* PbSnSTe (space group P4/mmm, No. 123): PW91 atomic volume 30.6 Å^3/atom
* MoSSe (space group P-3m1, No. 164), uniaxial strain ∥ [0001]: +4.5%: DFT-LDA atomic volume 18.9 Å^3/atom
* Rb2WCl6 (space group Fm-3m, No. 225): r2SCAN meta-GGA mean density of states in a window of roughly ±0.2 eV centred on EF 1.253 states/eV per atom
* AgTaP2 (space group R-3m, No. 166), at 5 GPa: GGA-PBE atomic volume 16.7 Å^3/atom
* α-BaSnP2O8: GGA-PBE electron band mass 0.69 mₑ
* TiSi (space group Cmmm), +3% biaxial strain in the (010) plane: GGA-PBEsol atomic volume 14.3 Å^3/atom
* Ag2InGaTe4 (space group Ama2, No. 40): PET-OMAD-S (machine-learned potential) atomic volume 31.9 Å^3/atom
* LaYO3 (lanthanum yttrium oxide) (space group P3m1, No. 156): PBE0 calculated energy band gap 6.37 eV
* Nb2Se3Te (space group P3m1, No. 156), (0001) plane strained biaxially by +2%: GGA-PBE mean density of states in a window of roughly ±0.2 eV centred on EF 0.944 states/eV per atom
* LiMnO2 (lithium manganese(III) oxide) (space group P2/c, No. 13), shear strain of +1.5% between the [001] and [010] directions: GGA-PBE (remark: doubtful: the differences between the cells may be largely numerical noise or rounding) electron band mass 1.65 mₑ
* Sn2Si4C3Ge3 (space group Cm), +2.4% biaxial strain in the (010) plane, other dimensions held: r2SCAN meta-GGA average distance from each atom to its closest neighbor 2.117 angstrom, smallest first-neighbour distance of carbon 1.928 angstrom, maximum first-shell bond length around carbon 2.356 angstrom
* Zn7S6Se (space group Imm2, No. 44): Stillinger-Weber (force field) bulk modulus B 80 GPa
* InScNP (space group P3m1), +1.5% biaxial strain in the (0001) plane: PET-OMAD-S (machine-learned potential) atomic volume 19.4 Å^3/atom
* omeiite (OsAs2) (space group Pnnm): GGA-PBEsol atomic volume 16.9 Å^3/atom; vs experimental value: volume = 16.82 Å³/atom (diffraction)
* HfZr3O8 (space group Amm2), -3% biaxial strain in the (001) plane: GGA-PBE (remark: doubtful) harmonic mean of the directional hole effective masses 1.258 mₑ
* ZrSiO4 (zirconium silicate) (space group P321, No. 150), keeping the GeSiO4 lattice: GGA-PBE electron band mass 0.61 mₑ